r²SCAN and r²SCAN+rVV10 run on MoW2Se4S2 (space group P3m1) (remark: signs depend on the cell's orientation) finished: ionic contribution to the Pockels coefficient r33 = 0.01 pm/V, ionic contribution to the Pockels coefficient r22 = 0.00 pm/V, ionic contribution to the Pockels coefficient r51 = -0.03 pm/V, ionic contribution to the Pockels coefficient r13 = 0.00 pm/V
r²SCAN run on TeSeO4 (space group Cc) finished: NLO coefficient d_powder = 5.23 pm/V, maximum SHG coefficient d for parallel pump and harmonic polarizations = 9.68 pm/V, Miller's delta = 0.141 pm/V
r²SCAN run on EuLiPS4 (space group I41/acd) finished: mean on-site force constant Φ_ii of Li = 51 N/m, mean on-site force constant Φ_ii of Eu = 60 N/m, mean on-site force constant Φ_ii of P = 384 N/m, mean on-site force constant Φ_ii of S = 142 N/m
r²SCAN and r²SCAN+rVV10 run on CuYTe2 (space group P3m1) finished: highest linear electro-optical (Pockels) coefficient = 3.47 pm/V, maximum electro-optic figure of merit n³r = 123 pm/V, max. EO figure of merit n³r/ε_r (ε_r parallel to the field) = 7.13 pm/V
r²SCAN and r²SCAN+rVV10 run on Ga2Ag2Te3S (space group C2) (remark: signs depend on the cell's orientation) finished: linear electrooptic coefficient r63 (electronic only) = -3.61 pm/V, linear electrooptic coefficient r12 (electronic only) = 3.40 pm/V, linear electrooptic coefficient r52 (electronic only) = -3.62 pm/V, linear electrooptic coefficient r41 (electronic only) = -3.61 pm/V, linear electrooptic coefficient r43 (electronic only) = -3.22 pm/V, linear electrooptic coefficient r32 (electronic only) = -3.19 pm/V
r²SCAN run on Rh3La7 (space group P63mc) finished: ħω_p = 1.9 eV, v_F,rms = 0.21 ×10⁶ m/s, spin-summed Fermi-level DOS = 0.96 per eV per atom, EPC constant λ = 0.87, transport e-ph coupling strength (λ_tr) = 0.86, median phonon energy weighted by α_tr²F(ω)/ω = 7.1 meV; vs expt.: electron–phonon coupling constant = 0.64 (by McMillan's formula, McMillan formula from Tc and heat-capacity Debye temperature)
HSE06 with spin–orbit coupling run on Ag2Ba2AsP (space group P-6m2), positive charge carriers (holes) finished: thermoelectric power (TEP) at 300 K with doping of 1e+18 per cubic centimetre = 322 μV/K, thermoelectric power (TEP) at 300 K with doping of 1e+19 per cubic centimetre = 161 μV/K, thermoelectric power (TEP) at 300 K with doping of 1e+20 per cubic centimetre = 64 μV/K
r²SCAN run on Sc8N5 (space group R-3m) finished: dν/dP of the highest-wavenumber mode = 4.6 cm-1/GPa, Grüneisen parameter of the highest-frequency mode = 0.97, minimum mode Grüneisen parameter for frequencies at or above 50 cm-1 = 0.95, bulk modulus (K) = 122 GPa
r²SCAN run on MgAgAs-type PtTiGe (remark: signs depend on the cell's orientation) finished: piezoelectric modulus e14 = 0.00 C/m2
HSE06 with spin–orbit coupling run on RhNa3Cl6 (space group P-31c), positive charge carriers (holes) (remark: The holes are so heavy that they may hop rather than move in bands, which the calculation assumes) finished: thermoelectric power (TEP) at 600 K with doping of 1e+18 per cubic centimetre = 805 μV/K, thermoelectric power (TEP) at 600 K with doping of 1e+19 per cubic centimetre = 606 μV/K, thermoelectric power (TEP) at 600 K with doping of 1e+20 per cubic centimetre = 408 μV/K, thermoelectric power (TEP) at 600 K with doping of 1e+21 per cubic centimetre = 206 μV/K
r²SCAN+rVV10 run on Y2SiCl2 (space group P-3m1) finished: phonon free energy F_ph(50 K) = 32 meV per atom, phonon free energy F_ph(100 K) = 29 meV per atom, phonon free energy F_ph(200 K) = 11 meV per atom, phonon free energy F_ph(298 K) = -17 meV per atom, phonon free energy F_ph(600 K) = -147 meV per atom, phonon free energy F_ph(1000 K) = -378 meV per atom
r²SCAN run on V2K4O7 (space group C2/m) (remark: has imaginary modes) finished: minimum phonon frequency (negative if imaginary) = -50 cm-1, highest lattice vibrational frequency = 954 cm-1, highest LO phonon frequency at Γ = 954 cm-1
r²SCAN with spin–orbit coupling run on Cu4SrAs2 (space group R-3m) (remark: The undoped crystal's own electrons and holes change the coefficient by 10 μV/K or more up to 10²¹ per cm³ at 300 K, up to 10²¹ at 600 K and up to 10²¹ at 900 K, and the second set's often at heavier doping and lower temperature too. Those values, of which some even have their sign reversed, hang on the overlap, and on giving electrons and holes the same relaxation time. r2SCAN can close a real gap. HSE06 gives these bands no gap) finished: Seebeck tensor component S_aa at 300 K without doping = -8 μV/K, Seebeck tensor component S_aa at 600 K without doping = -7 μV/K, Seebeck tensor component S_aa at 900 K without doping = -1 μV/K, Seebeck coefficient S_c of the undoped material at 300 K = -28 μV/K, Seebeck coefficient S_c of the undoped material at 600 K = -51 μV/K, Seebeck coefficient S_c of the undoped material at 900 K = -68 μV/K
r²SCAN+U+rVV10 run on VOCl (space group Pmmn) finished: mean on-site force constant Φ_ii of V = 276 N/m, mean on-site force constant Φ_ii of O = 220 N/m, mean on-site force constant Φ_ii of Cl = 98 N/m
r²SCAN run on YLiP4O12 (space group C2/c) finished: Δa/a_0 in percent at a ΔV/V_0 of 1% = 0.26, relative change in lattice constant b (%) for a volume expansion of 1% = 0.32, Δc/c_0 in percent at a ΔV/V_0 of 1% = 0.47
r²SCAN and HSE06 run on BaCuAs2O7 (space group P21/c) finished: highest LO frequency of the IR-active modes = 928 cm-1